CdGa4ON4 in Cmc21 / r²SCAN / optical dielectric constant calculated with r2SCAN: 5.56
MgSb₂(BF₄)₂F₆ in R3, rhombohedral / r²SCAN / optical dielectric constant calculated with r2SCAN: 2.28
CuAlSi₂As₄ in I4̄, tetragonal / r²SCAN / optical dielectric constant calculated with r2SCAN: 12.01
In₆Ga₂SeS₇ in P1, triclinic / r²SCAN / optical dielectric constant calculated with r2SCAN: 8.37
LiAg₂SbSeS₃ in Pmn2₁, orthorhombic / r²SCAN / optical dielectric constant calculated with r2SCAN: 6.56
SrSc₂O₄ in Cmcm, orthorhombic / r²SCAN / optical dielectric constant calculated with r2SCAN: 4.20
LiF in Fm3̄m, cubic / r²SCAN / optical dielectric constant calculated with r2SCAN: 1.99 [measured: electronic permittivity 1.9 (cubic)]
cristobalite-type BPO4 in I-4 / r²SCAN / optical dielectric constant calculated with r2SCAN: 2.53 [measured: electronic permittivity 2.7 (tetragonal I-4, single crystal, in the basal plane, 300 K, FTIR reflectivity)]
GaAlO₃ in R3c, rhombohedral / r²SCAN / optical dielectric constant calculated with r2SCAN: 3.52
NaBi₃S₅ in C2/c, monoclinic / r²SCAN / optical dielectric constant calculated with r2SCAN: 9.84
Cu₂InAlSeS₃ in P1, triclinic / r²SCAN / optical dielectric constant calculated with r2SCAN: 7.28
LiZrRhSn in F4̄3m, cubic / r²SCAN / optical dielectric constant calculated with r2SCAN: 16.77
InGa3N4 in I-42m / r²SCAN / optical dielectric constant calculated with r2SCAN: 6.12
KVWO6 in Cc / r²SCAN / optical dielectric constant calculated with r2SCAN: 4.56
MgP₈Te in P2₁/m, monoclinic / r²SCAN / optical dielectric constant calculated with r2SCAN: 9.30
β-GaS in P6₃/mmc, hexagonal / r²SCAN / optical dielectric constant calculated with r2SCAN: 6.06 [measured: electronic permittivity 6.54 (beta, hexagonal layered, single crystal, in the basal plane, 300 K, refractive index dispersion from transmission and reflection)]